Q: What does r2SCAN give for L12 tantalum trialuminide?
A: The volume is 16 Å³ per atom.
Experimentally, TaAl3 (I4/mmm) has a volume of 15.75 Å³/atom (293 K, diffraction).

Task: estimate the PBEsol+SOC result for AgErS₂ [R-3m].
Answer: magnetic moment 0.7 μB per atom

Task: estimate the PBEsol result for CaPtH₂ [R-3m].
Answer: elastic constant C13 43.98 GPa, elastic constant C33 83.43 GPa, elastic constant C44 16.68 GPa, Poisson's ratio (Hill average) 0.356, longitudinal speed of sound in a polycrystal 3.289 km/s and transverse speed of sound in a polycrystal 1.553 km/s

Task: estimate the r2SCAN result for Al₅BiAs₂Se₃ [Pmm2].
Answer: formation energy -0.6 eV per atom

Q: What does PBEsol give for NaMg₄Sb₃ [R-3m] (remark: doubtful)?
A: The static dielectric constant is 18.

Q: What does HSE06 give for MgHfCuIn [Imm2]?
A: The calculated band gap is 0.0 eV.

Task: estimate the optB88-vdW result for In4GaAlP6 [P3m1].
Answer: formation energy -0.3 eV per atom

Task: estimate the HISS result for TiAg₅ [P4/mmm] (remark: doubtful: a missing or small moment may come from starting with too little spin, or none).
Answer: density of states within about 0.2 eV of the Fermi level 0.441 states/eV per atom

Q: What does r2SCAN+D3(BJ)-ATM give for lithium tantalate (LiTaO₃) [C2/m]?
A: The static dielectric constant is 24.
Experimentally, LiTaO3 (trigonal, R3c) has a static permittivity of 43 (single crystal).

Q: What does optB88-vdW give for BaCaAs₂ [P-6m2]?
A: The volume is 32 Å³ per atom.

Q: What does GW (G₀W₀@HSE06) give for SiC [Imm2] (at 5 GPa)?
A: The calculated band gap is 1.4 eV.
As measured, SiC (phase not stated) at ambient pressure has a band gap of 3.26 eV.

Q: What does SevenNet-l3i5 (machine-learned potential) give for IrCo₂Al₂Ga [I4/mmm]?
A: The shear modulus (Hill average) is 64.58 GPa, the Young's modulus (Hill average) is 174.1 GPa, the highest zone-centre vibration of the computed cell is 337.7 cm⁻¹, the energy of mixing from IrCo2Al3 and IrCo2Ga3 in the P4/mmm structure is 11.37 meV/atom, the Poisson's ratio (Hill average) is 0.348 and the longitudinal speed of sound in a polycrystal is 5.372 km/s.

Q: What does HSE06 give for Ta₁₀CoCu [C2/m]?
A: The magnetic moment is 0.1 μB per atom.

Task: estimate the r2SCAN result for 4H-silver (uniaxial strain ε = +1.2% along [11-20]).
Answer: mean transverse strain -0.399 %

Task: estimate the HSE06+D3(BJ) result for AgAlSSe [Pm].
Answer: calculated smallest direct gap 1.227 eV and hole mass (harmonic mean over directions) 0.600 m_e

Task: estimate the MACE-MPA-0+D3(BJ) (machine-learned potential) result for AlSeCl₇ [P1] (remark: without LO-TO splitting).
Answer: highest zone-center phonon 486 cm⁻¹

Q: What does SevenNet-0+D3(BJ) (machine-learned potential) give for AgZnInSeS₂ [P1]?
A: The formation energy is -0.5 eV per atom.

Q: What does HSE06 give for MgZn₃Se₂STe [Cm]?
A: The calculated band gap is 2.2 eV.

Q: What does mTASK give for Ca₂AlTaO₆ [Fm-3m] (remark: doubtful)?
A: The hole mass (harmonic mean over directions) is 1.144 m_e.

Q: What does HSE06 give for nickel carbodiimide (NiCN₂) [R-3m] ((0001) biaxial strain, ε = -3%)?
A: The strain normal to the (0001) plane is 1.286 %.

Q: What does r2SCAN+D3(BJ) give for ScPt₂Zn₃ [P6/mmm]?
A: The formation energy is -0.7 eV per atom.

Q: What does MACE-MPA-0+D3(BJ) (machine-learned potential) give for MgIn2SiO6 [R3]?
A: The elastic constant C44 is 86.14 GPa, the Poisson's ratio (Hill average) is 0.261, the longitudinal speed of sound in a polycrystal is 6.837 km/s, the transverse speed of sound in a polycrystal is 3.889 km/s and the elastic Debye temperature is 587.2 K.

Q: What does rSCAN give for TiIrZnAl [F-43m] (remark: doubtful: it includes the strain energy of another functional's geometry)?
A: The formation energy is -0.7 eV per atom.

Task: estimate the sX-LDA result for ZrSi₂C₃ [Imm2] (uniaxial strain ε = -1.5% along [010]).
Answer: calculated smallest direct gap 0.835 eV

Task: estimate the SCAN+rVV10 result for zirconium diselenide (ZrSe₂) [R-3m].
Answer: calculated band gap 0.6 eV
As measured, ZrSe2 (P-3m1) has a band gap of 1.2 eV.

Task: estimate the r2SCAN result for VWP₂ [Pmc2₁].
Answer: lattice constant a 3.236 Å, lattice constant b 6.159 Å, lattice constant c 5.594 Å, density 8.837 g/cm³ and mean distance to the nearest neighbour 2.384 Å

Q: What does HSE06 give for Li2Pb2S3 [C2/m]?
A: The calculated smallest direct gap is 1.871 eV.

Q: What does MS-B86bl give for LaHfPt₂Ge₂ [P-3m1]?
A: The volume is 20 Å³ per atom.

Q: What does BLYP give for CuAl₃ [C2/m]?
A: The density of states within about 0.2 eV of the Fermi level is 0.336 states/eV per atom and the mean Fermi velocity is 11.59 10⁵ m/s.

Task: estimate the PET-MAD-S 1.6 (machine-learned potential) result for LiBeAs [P4/nmm].
Answer: formation energy -0.6 eV per atom

Q: What does PBEsol give for CsNbO3 [R3m]?
A: The highest zone-centre vibration of the computed cell is 809.7 cm⁻¹.

Task: estimate the HSE06 result for NbVAu2Al2 [C2/m].
Answer: calculated band gap 0.0 eV